VSe (No. 194), using the VP cell parameters by WC → electronic DOS in a window of about ±0.2 eV centered on the Fermi energy 0.709 states/eV per atom
Be4TeO7 (F-43m), -1% biaxial strain in the (111) plane by DFT (PBEsol) → mean atomic volume 9.0 A^3/atom [measured: unstrained Be4TeO7 (F-43m): volume 9.06 Å³/atom (diffraction)]
Fe2Pb2O7 (Ima2) by DFT (r2SCAN) → maximum site-projected spin moment 4.000 μ_B
GdAuSn (No. 216) by hybrid DFT (HSE06) → magnetic moment 2.35 μB/atom